MoGeO$_4$ (Cmmm, #65) was studied in SevenNet-0 (machine-learned potential) (remark: not the ground state; doubtful: it relaxed to a cell whose proportions differ from the given one's by over 8%), where its atomic volume equals 10.9 Å^3/atom. Within DFT-LDA, ordered PbSi$_{1.5}$Ge$_{2.5}$ (Imm2, #44) is found to have an atomic volume of 23.6 Å^3/atom. Si3Ge5 (P-43m) was studied in PET-OMAD-S (machine-learned potential), where its atomic volume equals 21.6 Å^3/atom. ordered Hf$_{0.5}$Zr$_{0.5}$ (R-3m, #166) was studied in GGA-PBEsol, where its atomic volume equals 21.9 Å^3/atom. Within PET-OMat-S (machine-learned potential), PbSnSe2 (P4/mmm) is found to have an atomic volume of 29.0 Å^3/atom. Sn$_3$Ag$_4$In$_5$ (Cm, #8) was studied in GGA-PBEsol, where its atomic volume equals 22.1 Å^3/atom. In$_2$Ga (I4/mmm, #139) was studied in PET-OMAD-S (machine-learned potential), where its atomic volume equals 23.1 Å^3/atom. YSc2N3 (C2/m) was studied in GGA-PBE, where its atomic volume equals 12.6 Å^3/atom. Within GGA-PBEsol, ordered Sn$_{0.25}$Ge$_{0.75}$Te (Cm, #8) is found to have an atomic volume of 27.2 Å^3/atom. Within GGA-PBE, BaCaPt3O8 (R3m) is found to have an atomic volume of 15.0 Å^3/atom. Pt$_3$Pd$_2$ (R-3m, #166) was studied in GGA-PBEsol, where its atomic volume equals 14.8 Å^3/atom. In the lab, CoAs (Pnma) shows a volume of 13.52 Å³/atom (diffraction). Within GGA-PBE, cobalt arsenide (CoAs) (Pnma, #62) is found to have an atomic volume of 13.5 Å^3/atom. Within GGA-PBE, NbWMo (Fmm2, #42) is found to have an atomic volume of 16.6 Å^3/atom. Experiment gives SrTiO3 (I4/mcm) a volume of 11.84 Å³/atom (diffraction). tetragonal SrTiO3 (I4/mcm) was studied in rigid-ion Morse (force field) (remark: doubtful), where its atomic volume equals 12.1 Å^3/atom. Within WC, ordered Ta$_{1.5}$Nb$_{0.5}$O$_5$ (Amm2, #38) is found to have an atomic volume of 17.2 Å^3/atom. Within GGA-PBEsol, Sc$_3$InGa$_2$N$_6$ (P2/m, #10) is found to have an atomic volume of 10.9 Å^3/atom. ordered WSe$_{1.5}$Te$_{0.5}$ (Pmc2$_1$, #26) was studied in PET-OMat-S+D3(BJ) (machine-learned potential), where its atomic volume equals 21.3 Å^3/atom. Within SevenNet-0 (machine-learned potential), InGaAsSb (Pm) is found to have an atomic volume of 29.8 Å^3/atom. YSeH (P-6m2, #187) was studied in PET-MAD-S 1.6 (machine-learned potential), where its atomic volume equals 16.7 Å^3/atom. Within PBE+D3(BJ), ReMo$_3$S$_3$Se$_2$Te$_3$ (Cm, #8) is found to have an atomic volume of 20.2 Å^3/atom. In the lab, CdTeMoO6 (P-421m) shows a volume of 14.07 Å³/atom (293 K, diffraction). Within rev-vdW-DF2, CdTeMoO$_6$ (P-42$_1$m, #113) is found to have an atomic volume of 14.1 Å^3/atom. ordered In$_{0.5}$Ga$_{0.5}$Sb (C222, #21) was studied in SevenNet-0 (machine-learned potential), where its atomic volume equals 26.5 Å^3/atom. Within DFT-LDA, ordered AlP$_{0.5}$As$_{0.5}$ (P3m1, #156) is found to have an atomic volume of 21.1 Å^3/atom. Tl3Al2GaSe5Te (Cm) was studied in r2SCAN+D4, where its atomic volume equals 29.0 Å^3/atom.